{"formula": "cubic antiperovskite Ca3GeO", "case": "at a pressure of 4 GPa", "xc": "AM05", "spectral reflectance at 589 nm [%]": 37.56, "real refractive index (589 nm)": 3.284, "absorption index k at 589 nm": 1.639, "real refractive index (193 nm)": 1.186, "absorption index k at 193 nm": 1.451}
{"formula": "FeCo10Ni", "sg": "Pmm2", "case": "at 15 GPa", "xc": "HSEsol", "magnetic moment per atom [Bohr magnetons per atom]": 1.8}
{"formula": "tetragonal CrGeO4", "sg": "P-42_1m", "xc": "TPSS", "electronic DOS in a window of about ±0.4 eV centered on the Fermi energy [states/eV per atom]": 0.179, "spin polarisation in the vicinity of the Fermi level [%]": 99.71, "largest on-site spin moment [Bohr magnetons]": 2.040}
{"formula": "vacancy-ordered double perovskite Rb2TeBr6", "xc": "SCAN", "cell volume per atom [A^3/atom]": 35}
{"formula": "BaSi7P10", "sg": "P1", "xc": "SCAN", "calculated band gap [eV]": 1.0}
{"formula": "triclinic C40H60N2O6", "sg": "P-1", "case": "at a pressure of 4 GPa", "measured": "C40H60N2O6 (P-1): optical gap 1.91 eV (film, optical absorption)", "xc": "HSE06+D3(BJ)", "calculated band gap [eV]": 1.6}
{"formula": "trigonal RbLiPbF6", "sg": "P312", "case": "lattice parameters set to RbLiGeF6 values", "xc": "G0W0+BSE", "binding energy of the lowest Q = 0 exciton [eV]": 2.752, "lowest optically allowed excitonic transition energy [eV]": 4.918, "index of refraction n at a wavelength of 589 nm accounting for electron-hole attraction": 1.513}
{"formula": "tetragonal WFe3Ni4", "sg": "I4/mmm", "xc": "MACE-MPA-0 (machine-learned potential)", "cell volume per atom [A^3/atom]": 12}
{"formula": "orthorhombic Ag2PdO2", "sg": "Immm", "case": "-1% equibiaxial strain in (010)", "measured": "unstrained Ag2PdO2 (Immm): volume 13.56 Å³/atom (diffraction)", "xc": "DFT (r2SCAN)", "cell volume per atom [A^3/atom]": 13}
{"formula": "Ta3NbW2Ag2", "sg": "Pmm2", "xc": "MS-B86bl", "remark": "doubtful: it includes the strain energy of another functional's geometry", "enthalpy of formation [eV/atom]": 0.2}
{"formula": "tetragonal HfMn2Ni9", "sg": "I4/mmm", "case": "I4/mmm-ordered, unlike-pair fraction 67%", "xc": "DFT-PBEsol", "magnetic moment per atom [Bohr magnetons per atom]": 0.7}
{"formula": "tetragonal Nb5Te4", "sg": "I4/m", "case": "+0.5% equibiaxial strain in (001)", "xc": "DFT (r2SCAN)", "strain perpendicular to the (001) plane [%]": -0.466}
{"formula": "tetragonal CaPt2ZnSi", "sg": "P4/nmm", "xc": "DFT (r2SCAN)", "length of lattice vector a [Å]": 4.122, "cell length c [Å]": 10.50, "calculated density [g/cm3]": 9.751, "⟨d_NN⟩ [Å]": 2.565}
{"formula": "cubic MgScRhPt", "sg": "F-43m", "xc": "hybrid DFT (HSE06)", "c44 [GPa]": 74.56, "isotropic Poisson ratio (VRH)": 0.363, "polycrystalline P-wave velocity [km/s]": 4.574, "speed of sound (shear waves, polycrystal) [km/s]": 2.121, "Debye temperature from elastic constants [K]": 282.6}
{"formula": "orthorhombic CrTiBr5", "sg": "Immm", "xc": "hybrid DFT (HSE06)", "magnetic moment per atom [Bohr magnetons per atom]": 0.7}
{"formula": "Pd4Te3SeCl8", "sg": "Cm", "xc": "SOGGA11-X", "calculated lowest direct bandgap [eV]": 3.126}